DFT results

ordered In0.25Ga0.75Se (P3m1) by PBE0@PBE -> theoretical smallest direct gap 1.914 eV
cubic Rb2KInF6 by PET-MAD-S 1.6 (machine-learned potential) -> formation energy -3.01 eV/atom
AlBAsSb (R3m) by MS2 -> density of states within about 0.2 eV of the Fermi level 0.122 states/eV per atom
ZrSiO4 (P63mc) by rigid-ion Morse (force field) -> volume 24.4 Å³/atom; vs lab value: ZrSiO4 (I41/amd): volume 10.86 Å³/atom (diffraction)
LiCaMg2 (P4/mmm), biaxial ε∥ = +2.4%, (001) plane by GGA-PBEsol -> volume 25.9 Å³/atom
calcite-type GaBO3 by mBJ (remark: doubtful) -> hole mass (harmonic mean over directions) 2.246 m_e
ZnSnN2 (R3m) by GGA-PBEsol -> volume 13.5 Å³/atom
HfPtS4 (P2/m) by PBE+D3(BJ) -> hole mass (harmonic mean over directions) 0.578 m_e
La2Y2N3F3 (Pm), +0.8% uniaxial strain along [001] by SevenNet-0 (machine-learned potential) -> volume 17.4 Å³/atom
Pt2PdIrSi4 (Pm) by revTPSS (remark: doubtful: it includes the strain energy of another functional's geometry) -> formation energy -0.71 eV/atom
Sn7Si5 (P3m1), biaxial ε∥ = -3%, (0001) plane by GFN1-xTB (tight binding) -> volume 27.6 Å³/atom
CdSnP2 (P-4m2), at 2 GPa by GGA-PBEsol -> volume 24.3 Å³/atom